Computed values

HSE06+D3 predicts that Ga4TeSeS2 (P1) has a theoretical Eg (direct) of 1.907 eV.
HSE predicts that tetragonal Au1 Br4 Cl2 Cu1 Rb2 (I4/mmm) has a theoretical Eg (direct) of 1.230 eV.
SG4 predicts that triclinic As1 Bi1 Cd1 O5 (P-1) (+1.5% equibiaxial strain in (001)) has a theoretical Eg (direct) of 3.264 eV.
HSE gives double perovskite Sr2YTaO6 (under 12 GPa) a theoretical Eg (direct) of 5.663 eV. In experiments on Sr2YTaO6 (P21/c) at ambient pressure, the optical gap is 4.7 eV (at room temperature, from the onset of optical absorption).
HSE predicts that rhombohedral Be3 Hg1 Se7 Zn3 (R3m) has a theoretical Eg (direct) of 1.823 eV.
GGA-PBEsol predicts that triclinic Cd6 S1 Se1 Te8 Zn4 (P1) (+0.5% equibiaxial strain in (001)) has a theoretical Eg (direct) of 0.708 eV.
HSE gives monoclinic Ag1 Al1 S4 Ti1 (C2) a theoretical Eg (direct) of 2.166 eV.
HSE predicts that monoclinic Pd2 S3 Se1 (P21) (-1.6% equibiaxial strain in (001)) has a theoretical Eg (direct) of 1.794 eV.
RS-DDH predicts that monoclinic Ir1 P1 Te1 (P21/c) has a theoretical Eg (direct) of 1.341 eV.
GW (G₀W₀@r²SCAN) gives chalcopyrite-type ZnSiP2 (-0.8% equibiaxial strain in (110)) a theoretical Eg (direct) of 1.974 eV. When unstrained ZnSiP2 (I-42d) is measured, the smallest direct gap is 2.96 eV (298 K).
GGA-PBEsol predicts that CaSiF6 (R-3) (+2% uniaxial strain along [0001]) has a theoretical Eg (direct) of 7.663 eV.
DSH predicts that rhombohedral Ca1 O8 Rb2 Se2 (R-3m) (-2.25% equibiaxial strain in (0001), other strain components zero) has a theoretical Eg (direct) of 8.661 eV.
HSE predicts that rhombohedral Bi2 Na1 O6 Sc1 (R3) has a theoretical Eg (direct) of 1.917 eV.
HSE gives orthorhombic O3 Sc2 (Pbcn) a theoretical Eg (direct) of 5.476 eV and a ΔE relative to Pbca of 16.75 meV atom⁻¹. Measurements on O3 Sc2 (Ia-3) find a band gap of 5.9 eV (single crystal).
r²SCAN predicts that baddeleyite-type TiO2 (P21/c) has a theoretical Eg (direct) of 2.764 eV. Measurements on TiO2 (anatase, I41/amd) find a smallest direct gap of 3.5 eV.
HSE gives hexagonal Ca1 O1 Te1 Zn1 (P63mc) (fixed SrZnOTe cell) a theoretical Eg (direct) of 2.505 eV.
HSE predicts that tetragonal Ag2 Cs1 P1 (I41/amd) has a theoretical Eg (direct) of 1.846 eV.
DD-r²SCANH predicts that orthorhombic Cu2ZnSiS4 has a theoretical Eg (direct) of 2.791 eV and a median photon energy hν for optical transitions of 7.308 eV. As measured, it has a smallest direct gap of 3.32 eV (wurtz-stannite, 300 K).
HSE predicts that rhombohedral Mg1 O3 Zr1 (R-3) has a theoretical Eg (direct) of 6.342 eV.
LAK gives monoclinic Br2 Hf1 I4 In2 (C2/m) (+3% equibiaxial strain in (100), other strain components zero) a theoretical Eg (direct) of 2.544 eV.
GW (G₀W₀@r²SCAN) gives rhombohedral Li1 N3 (R-3m) (applied [0001]–[1-100] shear of +3.38%) a theoretical Eg (direct) of 7.730 eV.
WC predicts that orthorhombic Hf1 O8 Ti3 (C222) has a theoretical Eg (direct) of 2.223 eV.
HSE gives monoclinic Al3 Ga1 In1 N7 Y2 (Cm) a theoretical Eg (direct) of 3.007 eV.
HSEsol gives trigonal Se8 W2 Zr1 (P-3m1) a theoretical Eg (direct) of 0.801 eV.
HSE predicts that rhombohedral Al3 As7 B2 In2 (R3m) (-3% equibiaxial strain in (0001)) has a theoretical Eg (direct) of 0.194 eV.
DD-r²SCANH predicts that C14H14Cl2N2O4Pt (C2/c) (at 1.5 GPa) has a theoretical Eg (direct) of 4.877 eV.
HSE predicts that monoclinic Co1 I3 (C2/m) ([010] axis strained by +1.6%, remaining dimensions unchanged) has a theoretical Eg (direct) of 1.738 eV.
optPBE-vdW gives monoclinic Cd5 Hg1 S3 Se2 Te1 (Cm) a theoretical Eg (direct) of 0.179 eV.
HSE predicts that monoclinic Cd3 S1 Sn1 Te3 (Cm) (fixed Pb3SnTe3S cell) has a theoretical Eg (direct) of 1.069 eV.
N12 predicts that tetragonal Cu2 Ge1 Mg1 Se4 (I-42m) has a theoretical Eg (direct) of 0.308 eV.
HSE predicts that rhombohedral Cd4 S5 Zn1 (R3m) (+2.4% equibiaxial strain in (0001)) has a theoretical Eg (direct) of 2.127 eV.
r²SCAN predicts that monoclinic Ge1 Hf1 N2 O1 (Cc) (-1.5% equibiaxial strain in (001), other strain components zero) has a theoretical Eg (direct) of 4.010 eV.